Computed values

t-LaVO4 by DFT-r2SCAN -> calculated band-gap energy 3.5 eV [lab value: LaVO4 (monoclinic monazite, P21/c): band gap = 3.5 eV (powder)]
CaHfO3 in Cmcm, #63 by DFT-HSE06 -> calculated band-gap energy 4.7 eV
Tl2ZnSiTe4 in I-42m, #121 by DFT-HSE06 -> calculated band-gap energy 0.9 eV
MgHfS3 in R3c, #161 by an optimally tuned hybrid with spin-orbit coupling -> calculated band-gap energy 2.9 eV
NF3·HF in P-1, #2 by DFT-HSE06 -> calculated band-gap energy 8.8 eV
MgAu2HfS4 in C2/c by HSEsol -> calculated band-gap energy 1.9 eV
LaSiI in P-3m1, #164 by DFT-r2SCAN -> calculated band-gap energy 0.0 eV
CaMgTe2 in P-3m1 by G0W0 with spin-orbit coupling -> calculated band-gap energy 2.7 eV
Bi2ZrTiO7 in P41 by r2SCANh -> calculated band-gap energy 3.8 eV
RbNi2P2 in C2/m, #12 by DFT-r2SCAN -> calculated band-gap energy 0.0 eV
Ca3Sb2 in Pnma, #62 by DFT-r2SCAN -> calculated band-gap energy 1.1 eV
NiPd4O5 in Ama2, #40 by r2SCAN+U -> calculated band-gap energy 0.1 eV